crystal	space group	system	measured	method	result
Pb₂ZrTiO₆ (PZT 50/50)	P4/mmm	-	-	GGA-PBEsol	calculated band gap 2.12 eV
diamond cubic tin	-	-	volume 34.19 Å³/atom (diffraction)	GFN1-xTB (tight binding)	volume per atom 34.4 A^3/atom
NaLaPb₂O₆	I-42m	-	-	r²SCAN	ΔH_f -1.78 eV/atom
MoCr3O8	P2/m	-2.4% uniaxial strain along [001]	-	PET-OMat-S (machine-learned potential)	volume per atom 10.5 A^3/atom
perovskite barium tin oxide	-	started as Pm-3m	smallest direct gap 3.1 eV (cubic perovskite, single crystal, optical transmission)	GW (G0W0 from PBE)	calculated direct gap E_g,dir 2.512 eV
SnGe₇Si₄	Cm	-2.25% biaxial strain in the (010) plane	-	GGA-PBE	energy relative to the unstrained structure 12.09 meV atom⁻¹; mean in-plane normal stress in the tension-positive convention -3.713 GPa
In2Ga3P2As3	Cm	+1% biaxial strain in the (010) plane	-	GGA-PBEsol	energy relative to the unstrained structure 1.948 meV atom⁻¹; mean in-plane normal stress in the tension-positive convention 1.387 GPa
Al (aluminum)	-	-	volume 16.60 Å³/atom (diffraction)	GGA-PBE	volume per atom 16.5 A^3/atom
CSi₂O₆	C2	-	-	r²SCAN	ΔH_f -2.33 eV/atom
HfVO₄	I4₁md	-	-	PBE+U	highest spin magnetic moment among all atomic sites 1.013 μB
ZrPCl	P-4m2	at 0.5 GPa	-	vdW-DF-cx	hole effective mass (harmonic mean over directions) 1.001 m_e
β-quartz silicon dioxide	-	-3% uniaxial strain along [1-100]	unstrained SiO2 (P42/mnm): optical gap 8.75 eV (single crystal, 290 K, optical absorption threshold)	HSE06@PBE	calculated direct gap E_g,dir 7.567 eV
Sc3BSn	Pm-3m	-	-	HSE	calculated band gap 0.00 eV
ZrTiTa₄Si₁₂	P2	-	-	GGA-PBEsol	electronic density of states near the Fermi level (within about 0.4 eV) 0.256 states/eV per atom
1T-nickel ditelluride	-	-	-	optB88-vdW	wavenumber of the lowest-lying optical phonon at the Brillouin zone centre (negative if imaginary) 93.82 cm⁻¹
MgCd3O4	P3m1	-	-	GGA-PBEsol	ρ 5.858 g/cm3; nearest-neighbor distance averaged over all atoms 2.104 Å; cell length a 3.499 Å; cell parameter along the c axis 11.38 Å; avg. NN distance at the Cd site (4 neighbors) 2.173 Å